At the r2SCAN level, La2O3-type U₂N₃ shows a DOS within ~0.4 eV of EF of 0.635 states/eV per atom, a spin polarization ratio near the Fermi energy of 97.46 % and a maximum atom-resolved spin moment of 1.252 μB.
At the SevenNet-0 (machine-learned potential) level, Si substituting for Ge in PdGeS3 (C2/m) (1 in 6) (remark: doubtful: it includes the strain energy of another functional's geometry) shows an energy of substitution of -0.92 eV.
According to PBEsol, a neutral Sn-on-Si antisite defect (site 4 of 5) in Sn₇Si₅ (Pm, No. 6) (supercell size: 24 atoms, chemical potential limit: Si-rich) has a defect formation enthalpy ΔHf of -0.34 eV.
According to r2SCAN+SOC, the (100) facet of SnGaAu₂La (P4/nmm, No. 129) (9.1 Å thick film) has a work function Φ of 4.10 eV.
According to HSE06, ordered Si₃.₅Ge₁.₅C₂ (R3, No. 146) has a ΔEf of 0.16 eV atom⁻¹.
According to HISS, the (010) surface of ZnSiO3 (Pnc2) (10.8 Å film) has an ionization energy of 8.51 eV.
At the r2SCAN level, In₃AuCo (P3m1, No. 156) shows a ΔEf of -0.05 eV atom⁻¹.
At the LDA level, the (010) facet of CaSr₂P₄ (Fdd2, No. 43) (8.6 Å thick film) (remark: doubtful: it includes the strain energy of another functional's geometry) shows a γ_surf of 0.69 J m-2.
According to r2SCAN, ordered Ag₂Al₀.₅Ga₀.₅BS₄ (C2, No. 5) has a conduction-band effective mass of 0.24 m₀.
According to vdW-DF3-opt1, MoN (P6₃/mmc, No. 194) has a DOS within ~0.4 eV of EF of 0.422 states/eV per atom.
At the HSE06 level, a (100)-cut slab of IrFeB (thickness: approx. 8 Å, indexing: ordered cell, substitution: Ru for outermost Fe) shows a work function Φ of 4.93 eV.
Experimentally, undoped CuCNS (P63mc) has a band gap of 3.6 eV. According to LDA, Bi substituting for Cu in CuCNS (P63mc) (1 in 8) has a computed widest band gap in the vicinity of the Fermi level of 0.653 eV and a computed E_gap (HOMO-LUMO) of 0.653 eV.
According to PBEsol, the (11-20) surface of ScAuGa (P63/mmc) (4.4 Å film) has a DOS within ~0.2 eV of EF of 0.992 states/eV per atom.
According to BEEF-vdW, a Mg atom occupying an Al lattice site in AlAgSSe (I2₁2₁2₁, No. 24) (on 1 of 8 sublattice sites) (remark: doubtful: it includes the strain energy of another functional's geometry) has an energy of substitution of 0.59 eV.
At the LDA level, Ag₃Rb₂CsP₂ (R3̄m, No. 166) shows a cell volume per atom of 26.7 Å³/atom.
According to TPSS, H substituting for O (site 3 of 4) in CaAl2O4 (P21/m) (6.25% H) (remark: doubtful) has a computed E_gap (HOMO-LUMO) of 0.563 eV.
At the HSE06 level, an ultrathin sheet of TiS₂ shows a computed widest band gap in the vicinity of the Fermi level of 0.556 eV and a computed E_gap (HOMO-LUMO) of 0.556 eV.
At the r2SCAN+D3(BJ)+SOC level, Ag₉Cu₂Ti₁₆ (C2/m, No. 12) (widely separated impurity pair) shows a DOS within ~0.4 eV of EF of 0.784 states/eV per atom and a defect–defect interaction energy (negative if attractive) of 0.072 eV.
According to r2SCAN, an Au atom occupying a Ga lattice site (2-fold site) in Ga₃Fe (P4₂/mnm, No. 136) (x_Au = 4.17%) (remark: doubtful) has a lattice parameter along the a axis of 6.233 angstrom, a c-axis lattice parameter of 6.500 angstrom, a mean dopant–neighbour distance over the 2 closest atoms of 2.568 angstrom and an atomic volume change ΔΩ/Ω0 of 1.601 %.
At the HISS level, a (110)-cut slab of SnPd (thickness ~10 Å, Ge replacing the outermost Sn atoms) shows a work function Φ of 4.45 eV.
At the HSE06 level, the (100) facet of TaSr₂O₄ (I4/mmm, No. 139) (4.0 Å thick film) shows a work function Φ of 2.60 eV.
According to r2SCAN, As substituting for S (next to 2 Hf and 1 Zr) in a sheet of HfZrS2Se2 (1 in 12) (remark: doubtful) has a work function Φ of 6.21 eV.
According to HSE06, an Au atom occupying a Sn lattice site in Sr2PbO4-type SnCd₂O₄ (on 1 of 4 sublattice sites) (remark: doubtful: the cell isn't fully relaxed) has a computed widest band gap in the vicinity of the Fermi level of 0.806 eV, a computed E_gap (HOMO-LUMO) of 0.806 eV, a total magnetization of the cell of 1 μB and a maximum atom-resolved spin moment of 0.399 μB.
At the SOGGA11 level, Ti₅Se₄ (I4/m, No. 87) shows a DOS within ~0.4 eV of EF of 0.804 states/eV per atom.
At the LDA level, Cu substituting for Pd (next to 3 Co and 9 Pd) in Co2PdNi (P3m1) (25% Cu) shows a spin polarization ratio near the Fermi energy of -57.95 %, a total magnetization of the cell of 16.51 μB and a maximum atom-resolved spin moment of 1.776 μB.
At the MACE-MPA-0 (machine-learned potential) level, the (100) surface of Mn2CrGeN (I4/mcm) (7.8 Å film) (remark: doubtful) shows a γ_surf of 1.52 J m-2.
At the r2SCAN level, Ni3Sn2In (Cmcm) shows a DOS within ~0.4 eV of EF of 0.486 states/eV per atom.
At the r2SCAN level, S substituting for B in AlB2-type ZrB2 (P6/mmm) (1 in 16) shows an energy of substitution of 4.19 eV.
According to PBEsol, the (112̄0) facet of Al₆Au₃Co (P3m1, No. 156) (8.5 Å thick film) has a γ_surf of 1.23 J m-2.
At the r2SCAN level, Ti6W3CoNi2 (Cmmm) shows a mean NN distance of 2.637 angstrom, a lattice parameter along the a axis of 4.379 angstrom, a b lattice parameter of 13.13 angstrom, a c-axis lattice parameter of 6.097 angstrom, an average nearest-neighbor distance around Co (CN = 8) of 2.633 angstrom and an average nearest-neighbor distance around Ni (CN = 8) of 2.647 angstrom.
According to MS0, an In atom occupying a Ge lattice site in ordered Pt₂Ge₀.₅Si₀.₅ (P4/mmm, No. 123) (on 1 of 4 sublattice sites) has a DOS within ~0.4 eV of EF of 0.290 states/eV per atom.
At the PBEsol level, Ni₃MnTe₄ (P4̄3m, No. 215) (remark: not the ground state; doubtful: the run may have ended in a false, metastable or unconverged electronic or spin state) shows a net magnetic moment μ of 0.30 μB/atom.